rhombohedral LaY4Al2 (R-3m), (10-11) facet, t_film = 9.0 Å; DFT-r2SCAN; density of states within about 0.2 eV of the Fermi level: 1.115 states/eV per atom
Cu2SiO3 (Cmc21), Al substituting for Si, 1 in 6; DFT-r2SCAN; lattice constant a: 10.73 Å; lattice constant b: 5.357 Å; lattice constant c: 5.047 Å; mean distance from the doped site to its 4 nearest neighbours: 1.755 Å; change in volume per atom: 1.385 %
Ba3Ge4 (Immm); PET-MAD-S 1.6 (machine-learned potential); volume: 30.7 Å³/atom; vs measured: Ba3Ge4 (Cmmm): volume 31.12 Å³/atom (diffraction)
tetragonal Zr5Co2Ga (I4/mcm), Sn-for-Ga substitution, 1-in-4 replacement; DFT (LDA) (remark: doubtful: it includes the strain energy of another functional's geometry); substitution energy: -0.02 eV
rhombohedral Ga4Al2BP7 (R3m), Cd-for-Ga substitution (site 4 of 4), 1-in-16 replacement; DFT-HSE06; calculated gap between filled and empty levels: 0.000 eV
beta-MgMoO4, Cd-for-Mo substitution (site 1 of 2), 1-in-4 replacement; DFT-r2SCAN (remark: doubtful: it includes the strain energy of another functional's geometry); substitution energy: 11.74 eV
rhombohedral Mo3PtSeS3Te4 (R3m); DFT-r2SCAN; energy of formation: -0.51 eV/atom
tetragonal Ti5S4 (I4/m), Cl-for-S substitution, 1-in-12 replacement; DFT-r2SCAN; lattice constant a: 9.391 Å; lattice constant c: 3.352 Å; mean distance from the doped site to its 6 nearest neighbours: 2.561 Å; change in volume per atom: -0.192 %
orthorhombic Zr2O2TeS (Imma); rev-vdW-DF2 (remark: doubtful: the cell and its end members may not have kept one structure); energy of mixing from ZrOTe and ZrOS in the P4/nmm structure: 57.95 meV/atom
Rb3RhH6 (Fm-3m), (110) surface, 9.1 Å film; DFT-PBEsol; ionization energy: 3.77 eV
orthorhombic RuIrO4 (Cmmm), (010) facet, t_film = 12.6 Å; DFT (LDA); density of states within about 0.2 eV of the Fermi level: 0.579 states/eV per atom
FePdSb4 (P21/c), (010) surface, 12.7 Å film; TM (remark: doubtful: the cells may differ in a second way, such as a distortion that only some of them made, so their differences needn't come from the stated change); density of states within about 0.2 eV of the Fermi level: 0.443 states/eV per atom
orthorhombic LaCrS3 (Pnma), P-for-S substitution (next to 2 Cr), 1-in-24 replacement; DFT-r2SCAN; lattice constant a: 7.887 Å; lattice constant b: 3.821 Å; lattice constant c: 13.23 Å; mean distance from the doped site to its 2 nearest neighbours: 2.414 Å; change in volume per atom: 0.046 %
monoclinic IrGeSe (P21); DFT-PBEsol; transverse speed of sound in a polycrystal: 2.881 km/s; elastic Debye temperature: 365.3 K
PbSnSTe (P21/m), (010) surface, 10.8 Å film; DFT-r2SCAN; electron affinity: 3.82 eV
Ca6Pd5Ag (Cmmm), neutral Ca vacancy (next to 2 Ag, 6 Ca and 6 Pd), 36-atom cell, from the pure elements; DFT-r2SCAN; defect formation energy: 1.59 eV
tetragonal ordered Cd0.6Zn0.4S0.6Te0.4 (I-4m2), (100) facet, t_film = 6.3 Å; N12 (remark: doubtful: it includes the strain energy of another functional's geometry); surface energy: 0.26 J/m2
Al2Te2ClBr (Cm), neutral Al vacancy (next to 1 Br), 36-atom cell; GAM; calculated widest gap near the Fermi level: 1.274 eV; calculated gap between filled and empty levels: 0.000 eV
MnRh3Ga2 (P-3m1), (11-20) surface, 6.3 Å film; HSEsol (remark: doubtful: it includes the strain energy of another functional's geometry); surface energy: 2.07 J/m2
orthorhombic Pt2PdGe (Fmmm); DFT-HSE06; density of states within about 0.4 eV of the Fermi level: 0.208 states/eV per atom
rhombohedral Ni3InSnSe2 (R-3m); DFT-r2SCAN; density of states within about 0.4 eV of the Fermi level: 0.486 states/eV per atom
Cs2HgClBr3 (Immm), (100) surface, 13.6 Å film; DFT-HSE06; ionization energy: 5.88 eV
rhombohedral Ga2Al3BN6 (R3), neutral antisite Al on the B sublattice, pure-element reservoirs, 48-atom supercell; DFT-HSE06; defect formation energy: -1.62 eV
alpha-ZrI2 (P21/m), freestanding sheet, 4 ML; r²SCAN+D3(BJ); cleavage energy: 0.28 J/m2